Computed values

rhombohedral Nb$_4$C$_2$PF$_2$ (R3m) / r²SCAN+rVV10 / mass per unit volume 6.65 g/cm^3 / ΔE vs. competing phases 112 meV atom⁻¹ / E$_{coh}$ per atom 6.74 eV/atom / density of states at the Fermi level 0.33 per eV per atom
orthorhombic BaAu$_2$H (Imm2) / r²SCAN / formation enthalpy -0.6 eV/atom
Sr2Ga2S (R-3m) / PBEsol / electron-phonon resistivity at 300 K along the direction of highest conductivity 36.17 uOhm cm / resistivity anisotropy ρ$_{max}$/ρ$_{min}$ 3.08 / electron-phonon resistivity at 77 K in the Ziman approximation 8.09 uOhm cm / relative temperature coefficient of the electron-phonon resistivity, d(ln ρ)/dT, at 300 K 0.36 % per K / electron momentum relaxation time at 300 K (Drude model) 15.0 fs / PBEsol plasma energy 2.65 eV
rhombohedral lead zirconium oxide (R$\bar{3}$) / HSE06 / theoretical bandgap energy 3.9 eV
CaMgAg4 (Cmmm) / PBEsol / room-temperature resistivity 8 uOhm cm
monoclinic Cs$_2$BeH$_4$ (C2/m) / r²SCAN+rVV10 / formation enthalpy -0.3 eV/atom
LiPbLaCl6 (P3) / r²SCAN+rVV10 / cell volume per atom 23 Å3/atom
rock-salt zirconium mononitride (Fm$\bar{3}$m) / PBEsol / average linear CTE at 300 K from full quasi-harmonic PBEsol calculations 6.6 ppm/°C / PBEsol percentage of the other modes' thermal expansion cancelled at 300 K by phonons that stiffen on expansion 0.0 % [observed: linear thermal expansion coefficient = 7.2 10⁻⁶/K (mean)]
triclinic BaSb$_2$Se$_2$S$_2$ (P$\bar{1}$) / HSE06 / theoretical smallest direct band-gap energy E$_g$,dir 0.83 eV / theoretical energy gap including spin-orbit interaction 0.78 eV
Sc3Ir3SiP2 (P-62m) / r²SCAN / electron-phonon resistivity at 300 K along the direction of highest conductivity 15.40 uOhm cm / resistivity anisotropy ρ$_{max}$/ρ$_{min}$ 6.82 / electrical resistivity due to phonon scattering at 77 K, calculated with Ziman's formula and the r2SCAN functional 5.50 uOhm cm / temperature coefficient of resistivity (TCR) due to electron-phonon scattering at 300 K, calculated with r2SCAN 0.37 % per K / Drude momentum relaxation time at T = 300 K calculated with r²SCAN 10.9 fs / unscreened plasma frequency ω$_p$ from the r²SCAN functional 3.55 eV
orthorhombic Hg$_2$Zn$_2$(SO$_4$)$_3$ (Cmcm) / r²SCAN+rVV10 / mass per unit volume 5.45 g/cm^3 / ΔE vs. competing phases 13 meV atom⁻¹ / E$_{coh}$ per atom 3.95 eV/atom
K2BaNi2P2 (C2/m) / r²SCAN+rVV10 / cell volume per atom 24 Å3/atom
rock-salt tantalum monocarbide (Fm$\bar{3}$m) / isotropic Eliashberg theory in r²SCAN / superconducting critical temperature T$_c$ (isotropic Migdal–Eliashberg, r2SCAN) 11.4 K [observed: superconducting temperature = 10 K (face-centred cubic)]
NbMn2B4 (Immm) / r²SCAN / maximum local moment m$_{max}$ 2.37 μB / volume magnetization μ$_{0M}$ 0.88 T / magnitude of the spin polarisation of the Fermi-level density of states 26 % / energy of the lowest non-ferromagnetic order relative to the ferromagnetic state 62 meV per magnetic atom
Li2SrTa2O7 (I4/mmm) / HSE06 / theoretical smallest direct band-gap energy E$_g$,dir 4.20 eV / mass per unit volume 6.72 g/cm^3 / ΔE vs. competing phases -1 meV atom⁻¹ [observed: Li2SrTa2O7 (Cmcm): optical gap = 3.9 eV (roughly, at an unstated temperature, by diffuse reflectance, on a powder)]
rhombohedral CsCON (R3c), treated as non-magnetic / r²SCAN / mass per unit volume 3.67 g/cm^3 / E$_{coh}$ per atom 5.08 eV/atom